Computed values

NiPt (space group P-6m2), +3.6% uniaxial strain along [0001]; DFT (PBEsol); volume 13.2 Å³/atom
AlCu (space group R-3m); DFT (PBE); volume 13.8 Å³/atom [experimental value: AlCu (C2/m): volume = 14.03 Å³/atom (diffraction)]
ordered PdCoGe0.5Si1.5 (space group Pm); DFT (PBE); volume 13.8 Å³/atom
rock-salt ThN (space group Fm-3m); rVV10; volume 17.7 Å³/atom [experimental value: volume = 17.07 Å³/atom (diffraction)]
Ni4GeSi3 (space group Pm); DFT (PBE); volume 12.6 Å³/atom
ordered AuCuIn0.5Al0.5 (space group P-6m2); PET-OMat-S (machine-learned potential); volume 16.1 Å³/atom
ordered Cd0.5Zn0.5S0.5Se0.5 (space group P3m1), +1.5% biaxial strain in the (11-20) plane; Stillinger-Weber (force field); volume 24.0 Å³/atom
Cu2ScGaO4 (space group P-3m1); BLYP; volume 12.8 Å³/atom
ordered MgS0.5Se0.5 (space group P-4m2); WC; volume 24.3 Å³/atom
Cs2PbHgBr6 (space group P4/mmm); PET-OMat-S (machine-learned potential); volume 40.1 Å³/atom
ordered W0.5Mo0.5S2 (space group P-6m2), at 1.5 GPa; DFT-LDA; volume 16.6 Å³/atom
NiAl7 (space group Cmmm), -1% uniaxial strain along [100]; EAM (force field); volume 15.2 Å³/atom
Ti2PdRuSi4 (space group Pm), at 3 GPa; r2SCAN meta-GGA; volume 14.1 Å³/atom
Ti3AlC (space group Pm-3m); DFT (PBE); volume 14.6 Å³/atom
Pb6S3SeTe2 (space group C2/m), -0.8% uniaxial strain along [100]; PET-OMAD-S (machine-learned potential); volume 28.6 Å³/atom
Li6GeWS8 (space group P-42m); r2SCAN meta-GGA; volume 26.8 Å³/atom
Ba2Sr2Mn2O7 (space group P21/c); PBE+U; volume 15.8 Å³/atom
Pd2HgAg (space group C2/m), +1% biaxial strain in the (010) plane; r2SCAN meta-GGA; volume 16.9 Å³/atom
Ti2NbCN2 (space group Imm2); PET-OMAD-S (machine-learned potential); volume 9.9 Å³/atom
GeSiCSn (space group Pmm2); DFT (PBE); volume 18.5 Å³/atom
Al2GaN3 (space group P3m1); DFT (PBEsol); volume 10.8 Å³/atom
ordered SnS0.5Se1.5 (space group P-3m1); PBE+D3(BJ) (remark: doubtful: it relaxed to a cell whose proportions differ from the given one's by over 8%); volume 23.7 Å³/atom
titanium orthosilicate (space group Cmmm); rigid-ion Morse (force field); volume 9.4 Å³/atom
cesium telluride (space group Pnma); MACE-MPA-0 (machine-learned potential); volume 53.6 Å³/atom